AlB₃N₄ [P6₃mc] / PBEsol / volume: 7.0 Å³/atom
As₂CaMg₂ [P3̄m1] / PBEsol / volume: 23.0 Å³/atom [observed: volume = 23.26 Å³/atom (diffraction)]
Al₄Co₃Ni [Im3̄m] / SevenNet-0 (machine-learned potential) / volume: 11.7 Å³/atom
Ge₅Si [P3m1], (112̄0) biaxial strain, ε = +1.5% / Tersoff (force field) / volume: 22.7 Å³/atom
CN₂NbTi₂ [I4/mmm] / r2SCAN / volume: 10.1 Å³/atom
CuZr [P4/nmm] / MEAM (force field) / volume: 17.2 Å³/atom
CuIn [P4/nmm] / rev-vdW-DF2 / volume: 18.4 Å³/atom
AgAu₃ [P3̄m1] / PBE+D3(BJ) / volume: 17.1 Å³/atom
Ag₃Cl₄Rb [Pm3̄m] / PBEsol / volume: 23.4 Å³/atom
zinc-blende HgSe [F-43m] / WC / volume: 29.8 Å³/atom [observed: volume = 27.98 Å³/atom (diffraction)]
sudburyite (palladium monoantimonide) / PET-OMAD-S (machine-learned potential) / volume: 20.2 Å³/atom [observed: volume = 20.10 Å³/atom (diffraction)]
cadmium(II) telluride [Cmc2₁] / LDA / volume: 32.6 Å³/atom [observed: CdTe (F-43m): volume = 34.01 Å³/atom (diffraction)]